First-principles data

## HfTaTiVSi₈ in Cm
PET-MAD-S 1.6 (machine-learned potential) results
V/N: 14.4 Å^3/atom

## InAlO₃ in R3m, (11-20)-oriented surface, film 9.7 angstroms in thickness
PBEsol results
electron affinity χ: 4.37 eV

## wolframite indium orthotantalate in P2/c, (001)-oriented surface, film 7.8 angstroms in thickness
r2SCAN+rVV10 results
calculated minimum direct energy gap: 3.215 eV

## Rb2PtS2 in Immm
PBE results
length of lattice vector a: 3.689 Å
lattice parameter b: 7.376 Å
c: 10.02 Å
calculated density: 5.242 g cm⁻³
average nearest-neighbor distance: 2.809 Å
shortest interatomic contact: 2.394 Å
expt.: a = 3.64, b = 7.33, c = 9.87 Å (diffraction, on the paper's own axes)

## Nb₂AsP in Imm2
SCAN results
remark: doubtful
average DOS within approximately ±0.2 eV of the Fermi level: 0.156 states/eV per atom
average electron speed at the Fermi level: 3.339 10⁵ m/s

## SnGeSb₄Se₈ in Cm, nanosheet, 1 monolayer
LDA results
remark: doubtful
electron affinity χ: 4.98 eV

## Fe₅Ni in R-3m, (11-20)-oriented surface, film 7.8 angstroms in thickness
PBE results
total magnetic moment per atom: 2.34 μB/atom

## Sn₂Si₄C₅Ge in Cm, neutral carbon self-interstitial, relative to the pure elements, supercell of 36 atoms
r2SCAN+D3(BJ)-ATM+SOC results
remark: doubtful: it includes the strain energy of another functional's geometry
energy of formation: 3.67 eV

## SnSi4C5 in P3m1, neutral C vacancy (site 3 of 5), 30-atom cell
PBE results
remark: doubtful
total spin moment ms of the cell: 0.320 μ_B
maximum local spin moment: 0.039 μ_B

## H₂MgO₂, nanosheet
LDA results
electron affinity χ: 0.30 eV

## L11 PtCu in R-3m, (10-10)-oriented surface, film 5.5 angstroms in thickness
PBE results
average DOS within approximately ±0.2 eV of the Fermi level: 0.835 states/eV per atom

## WTi₃C₄ in R-3m, neutral antisite tungsten on the titanium sublattice (site 2 of 2), relative to the pure elements, supercell of 32 atoms
r²SCAN results
energy of formation: 1.58 eV

## alpha-stannous selenide, nanosheet, 1 monolayer
HSE06@PBE results
remark: doubtful: the k-points may have missed a band edge, or a crossing of bands
electron affinity χ: 3.14 eV
expt.: SnSe (orthorhombic (GeS-type, Pnma)): electron affinity 4.03 eV ((100) face, photoemission plus optical absorption)

## Ge₉Si in Cm, substitutional antimony on the germanium site (site 3 of 9), substitution level 1/27
PET-OMAD-S (machine-learned potential) results
ΔE_sub: 0.71 eV

## YAl4N5 in C2/m
r²SCAN results
calculated minimum direct energy gap: 2.720 eV

## Pt₄SSe₆Te in P3m1, substitutional bismuth on the selenium site (site 3 of 6), substitution level 1/24
GFN1-xTB (tight binding) results
average DOS within approximately ±0.4 eV of the Fermi level: 0.364 states/eV per atom

## NaMoSO in R3m, (11-20)-oriented surface, film 7.6 angstroms in thickness
r2SCAN+rVV10 results
E_vac − EF: 2.74 eV

## TaMoS₃Se in P3m1, substitutional bismuth on the sulfur site (site 1 of 3), substitution level 1/12
r2SCAN+D3(BJ) results
average DOS within approximately ±0.4 eV of the Fermi level: 0.266 states/eV per atom

## PtAl2 in I4/mcm, (100) surface, 12.2 Å film
PBE results
E_vac − EF: 4.01 eV

## BiSc₂SbSe₂Te₄, nanosheet
LDA results
remark: doubtful: it includes the strain energy of another functional's geometry
alloy formation energy referenced to the corresponding BiSb₃Se₂Te₄ and BiSc₃Se₂Te₄ sheets: 5.262 meV per atom

## MgGeN2 in P3m1
PBEsol results
calculated minimum direct energy gap: 0.201 eV
expt.: MgGeN2 (Pna21): band gap 4.28 eV (film, optical transmittance)

## Zn₃SO₂ in Cmc2₁, (110)-oriented surface, film 15.3 angstroms in thickness
AM05 results
ionization potential (IP): 6.30 eV

## MnPtFe₆ in P4/mmm, neutral antisite iron on the manganese sublattice, relative to the pure elements, supercell of 32 atoms
PBEsol results
remark: doubtful
energy of formation: 0.27 eV

## CuGaOS in P3m1, (11-20)-oriented surface, film 6.9 angstroms in thickness
PBEsol results
average nearest-neighbor distance: 2.024 Å
film thickness (nucleus to nucleus): 6.716 Å
shortest interatomic contact: 1.844 Å

## C40 TaSi2 in P6422, (0001) surface, 13.1 Å film
PBEsol results
E_vac − EF: 4.27 eV
expt.: TaSi2 (P6222): work function 4.71 eV (298 K)

## OsRu₃B₈ in Amm2, substitutional iron on the ruthenium site (site 2 of 2), substitution level 1/9
MACE-MPA-0 (machine-learned potential) results
ΔE_sub: 0.51 eV

## WVSe₂Te₂ in P-6m2, neutral selenium self-interstitial, 24-site supercell
rVV10 results
average DOS within approximately ±0.4 eV of the Fermi level: 0.409 states/eV per atom
spin polarization near the Fermi level: -9.81 %
total spin moment ms of the cell: 1.211 μ_B
maximum local spin moment: 0.521 μ_B

## In2Ga4AsSb5 in Pm, neutral Sb vacancy (site 2 of 5), 24-atom cell
PBE+D3(BJ) results
average DOS within approximately ±0.4 eV of the Fermi level: 0.171 states/eV per atom

## Hf3Zr2TiN6 in C2/m, (100) surface, 14.2 Å film
MACE-MPA-0 (machine-learned potential) results
E_surf: 2.36 J m-2

## SrHf₃O₆ in R3m
LAK results
average DOS within approximately ±0.4 eV of the Fermi level: 0.324 states/eV per atom

## VCoNiSi3 in R3m, (11-20) surface, 7.6 Å film
PET-OMat-S (machine-learned potential) results
E_surf: 1.93 J m-2

## nickel(II) aluminate in Fddd
PBEsol results
remark: doubtful
average DOS within approximately ±0.4 eV of the Fermi level: 0.415 states/eV per atom
spin polarization near the Fermi level: -99.90 %